Simulation summary

Formula  Symmetry  Case  Functional  Remark  Result  experimental value
Tb4Bi3  I-43d  -  PBEsol, Reuss's bound at 300 K  -  Reuss bulk modulus at 300 K by PBEsol 62.6 GPa  -
CuMg2GaTe4  I-42m  -  r2SCAN meta-GGA  -  shear modulus 18 GPa; Young's modulus 48 GPa  -
TaVP  Pnma  -  r2SCAN meta-GGA  -  formation energy -0.91 eV/atom  -
alpha-S  Fddd  -  HSE06+D3  -  calculated band gap 3.08 eV  band gap 2.6 eV (orthorhombic)
BiMoO4  P-1  -  r2SCAN meta-GGA  -  magnetic moment 0.00 μB/atom  -
Sr3NiIrO6  R-3c  (11-23)-oriented surface  r2SCAN meta-GGA  perhaps lowered by a distortion  surface energy 1.03 J/m2  -
cubic ZrN  -  -  r2SCAN meta-GGA  -  spread of the superconducting gap over the Fermi surface in r2SCAN, with any correction for spin-orbit coupling 46 %; London penetration depth without defects in r2SCAN, with any correction for spin-orbit coupling 30 nm; coherence length without defects in r2SCAN, with any correction for spin-orbit coupling 56 nm; product of λ and the phonons' mean square energy in r2SCAN, with any correction for spin-orbit coupling 1221 meV²; logarithmic mean energy of the phonons that couple 29.4 meV  -
Ag2TeO3  P21/c  -  a photodiode's simulation (drift-diffusion, with HSE06's gap and AMSET on r2SCAN's bands)  -  photodiode bandwidth 0.22 GHz; bandwidth-efficiency product 0.15 GHz; saturation current density 67.2 A/cm²; quantum efficiency at 355 nm 71 %  -
Cs2SrP2O7  C2/c  -  r2SCAN+rVV10  -  volume 17.0 Å³/atom  volume 17.33 Å³/atom (diffraction)
RbMoSbO6  Ima2  -  r2SCAN meta-GGA  -  magnetic moment 0.00 μB/atom  -
Mg4CdSe5  Cmc21  (1 1 0)-oriented surface  r2SCAN meta-GGA  -  surface energy 0.47 J/m2  -
NaHf3N4  Pm-3m  -  r2SCAN meta-GGA  -  spin polarisation of the current, negative for the minority spin 0.00 %; lowest plasma frequency of any direction 5.20 eV; highest plasma frequency of any direction 5.20 eV; resistivity times mean free path 18.2 10⁻¹⁶ Ω m²; resistivity times mean free path, along the best axis 18.2 10⁻¹⁶ Ω m²; resistivity times mean free path, along the worst axis 18.2 10⁻¹⁶ Ω m²  -
Sc4C3  I-43d  -  HSE06 hybrid DFT  -  lattice thermal conductivity along a at 300 K by the Boltzmann equation in HSE06 11.75 W/(m K); lattice thermal conductivity along b at 300 K by the Boltzmann equation in HSE06 11.75 W/(m K); lattice thermal conductivity along c at 300 K by the Boltzmann equation in HSE06 11.75 W/(m K); free path beyond which half of the heat is carried at 300 K by the Boltzmann equation in HSE06 23.5 nm; mean lattice thermal conductivity with one isotope of each element at 300 K by the Boltzmann equation in HSE06 12.46 W/(m K); share of the heat-carrying phonons' scattering that is by four-phonon collisions at 300 K by the Boltzmann equation in HSE06 11.4 %  -
CoInF6  R-3  -  r2SCAN meta-GGA  -  formation energy -2.47 eV/atom  -
InAlSe2  I4/mcm  -  HSE06 hybrid DFT  -  calculated band gap 0.00 eV  -
Sn4As3  R3m  -  r2SCAN+rVV10  -  spin polarisation of the current, negative for the minority spin 0.00 %; root-mean-square Fermi velocity 7.28 10⁵ m/s; lowest plasma frequency of any direction 3.86 eV; resistivity times mean free path 21.4 10⁻¹⁶ Ω m²; resistivity times mean free path, along the best axis 15.7 10⁻¹⁶ Ω m²; resistivity times mean free path, along the worst axis 26.2 10⁻¹⁶ Ω m²  -